Simulation summary

willemite-II Si3N4 (I-43d) by revTPSS => electron band mass 0.60 m0; vs experimental value: Si3N4 (amorphous): electron mass = 0.5 m_e (film, approximate value)
ordered Sn0.4Ge0.6Se0.2Te0.8 (010) surface (Cm), film 6.3 angstroms in thickness by PET-OMAD-S (machine-learned potential) => surface energy per unit area 0.47 J m⁻²
NiB (Cmcm), (100) surface, 7.2 Å film by BLYP => vacuum work function 4.56 eV
LaYAl2O6 (R32), Pb atom occupying an Al lattice site, substitution level 1/8 by GGA-PBE => computed widest gap in the density of states around EF 2.086 eV, computed HOMO-LUMO gap 0.222 eV
CdZnO2 (P3m1), neutral O vacancy (next to 4 Zn), 32-atom cell, from the pure elements by SevenNet-0 (machine-learned potential) => formation energy 3.86 eV
BiSb (bismuth antimonide) (P21/m), (010) surface plane, film 8.9 angstroms in thickness by GGA-PBE => surface energy per unit area 0.30 J m⁻²
MoSiC2 (P3m1) by GGA-PBE => length of lattice vector a 3.117 Å, cell length c 11.04 Å
AlAs (aluminium arsenide), (110) surface plane, film 6.1 angstroms in thickness by GGA-PBE => surface energy per unit area 0.76 J m⁻²
Mo2S2SeTe (P3m1), neutral S vacancy (site 2 of 2), 24-atom cell, from the pure elements by PBE+D3(BJ) => formation energy 3.63 eV
ordered Mg0.2Zn0.8S (100) surface (I-4), film 4.3 angstroms in thickness by r2SCAN+rVV10 => ionization potential 6.64 eV
ordered W0.5Mo0.5Se2 (P-6m2) by HSE => computed widest gap in the density of states around EF 1.276 eV, computed HOMO-LUMO gap 1.276 eV; vs experimental value: W0.5Mo0.5Se2 (monolayer, P63/mmc): optical gap = 1.57 eV (monolayer, 300 K, photoluminescence)
C15 yttrium dialuminide, Lu atom occupying an Y lattice site, substitution level 1/8 by r²SCAN => length of lattice vector a 7.836 Å, doped-site bond distance d_avg, averaged over the 16 nearest neighbours 3.274 Å, ΔV_atom/V_atom -0.694 %